First-principles data

ZrO2 in Pca21 | hybrid DFT (HSE06) (remark: doubtful) | mean electron mass 2.10 electron masses
monoclinic Sr2Bi2O7 in C2/m, monoclinic, on the lattice of Ba2Bi2O7 | DFT (PBEsol) | mean electron mass 0.44 electron masses
tetragonal CaMoO4 in I41/a, tetragonal, at 16 GPa | TASK | mean electron mass 3.63 electron masses
hexagonal SrNiO3, at 9 GPa | DFT (r2SCAN) | mean electron mass 1.23 electron masses
tetragonal Nb9AsO25 in P4/n, tetragonal | DFT (r2SCAN) | mean electron mass 1.05 electron masses
wolframite-type MgWO4, +0.5% biaxial strain in the (001) plane | DFT (LDA) | mean electron mass 2.09 electron masses
thiogallate-type CdAl2Se4, +1.6% biaxial strain in the (001) plane | DFT (LDA) | mean electron mass 0.18 electron masses
tetragonal Bi2O2Se in I4/mmm, tetragonal, -0.75% uniaxial strain along [100] | DFT (LDA) (remark: doubtful: the gap is so narrow that the bands may be inverted) | mean electron mass 0.15 electron masses [experiment: unstrained Bi2O2Se (I4/mmm): electron mass 0.37 m_e (along c)]
orthorhombic Cl in Pbca, orthorhombic, at 8 GPa | HSE12s | mean electron mass 0.94 electron masses
elpasolite Cs2NaYBr6 in Fm-3m, cubic, +0.8% biaxial strain in the (001) plane | BLYP (remark: doubtful) | mean electron mass 1.68 electron masses
Ba2ScBiO2Te3 in Cm | DFT (r2SCAN) | mean electron mass 0.82 electron masses
MgLi2SiS4 in I-42m | DFT (LDA) | mean electron mass 0.47 electron masses